Benchmark for Ba5Si2N6 (P212121)

Volume
- calculated, r2SCAN: 18.86 Å³/atom
- experiment: 18.66 Å³/atom (diffraction)